Calculated properties

In2Al6N4Sb3As [Cm], keeping the Ga2Al6N4Sb3As lattice; PBEsol; electronic density of states near the Fermi level (within about 0.4 eV): 0.288 states/eV per atom
U4Ir4TlIn [P4/m], ε_biax = +2.25% in the (001) plane, all other strains zero; PBEsol; mean distance to the closest neighbouring atom: 2.852 Å; smallest first-neighbour distance of indium: 3.013 Å; d_max from In to its first coordination shell: 3.432 Å
Fe6Pd5Ni [Immm]; r2SCAN; atomic volume: 13.3 Å^3/atom
MoP (molybdenum phosphide) [I41md]; WC; electronic density of states near the Fermi level (within about 0.2 eV): 0.620 states/eV per atom; average electron speed at the Fermi level: 3.894 10⁵ m/s
Sr2CaCl6 [C2/m]; HSE06; strong-absorption edge at α = 10 × 10⁴ cm⁻¹: 7.214 eV; reflectivity at 589 nm: 6.890 %; index of refraction n for 589 nm light: 1.712; extinction coefficient k at 589 nm: 0.000; index of refraction n for 193 nm light: 2.064; extinction coefficient k at 193 nm: 0.016
PbO (lead monoxide) [Fm-3m]; optPBE-vdW; longitudinal wave speed cL in a polycrystal: 3.714 km/s; transverse sound velocity vt of the polycrystalline aggregate: 1.951 km/s; Debye characteristic temperature from elastic data: 246.2 K
alpha-aluminium hydride, pressurized to 10 GPa; GW (G0W0 from PBEsol); theoretical bandgap energy: 4.53 eV [measured: AlH3 (R-3c) at ambient pressure: optical gap = 3.72 eV (powder, UV-vis diffuse reflectance absorption edge)]
HfTa2W8 [C2/m]; r2SCAN; density ρ: 18.31 g/cm3; mean distance to the closest neighbouring atom: 2.744 Å; lattice constant a: 16.43 Å; length of lattice vector b: 3.195 Å; c-axis lattice parameter: 7.210 Å; interaxial angle β in the conventional cell: 105.4 °
KNi2Se2 [I4/mmm]; vdW-DF3-opt1; atomic volume: 19.2 Å^3/atom [measured: volume = 20.49 Å³/atom (diffraction)]
Mg2Cd3ZnO6 [P2/m], ε_[010] = -1%, uniaxial; SevenNet-l3i5 (machine-learned potential); ΔE vs. the undeformed cell: 0.560 meV per atom; uniaxial stress σ (positive in tension): -1.479 GPa
anatase hafnium dioxide [I41/amd]; MACE-MPA-0 (machine-learned potential); ΔHf: -3.73 eV per atom [measured: HfO2 (phase not stated): formation enthalpy = -1113.5 kJ/mol, or -3.8469 eV/atom (298 K)]
Zr4CrN5 [R-3m]; SOGGA; magnetic moment per atom: 0.22 Bohr magnetons per atom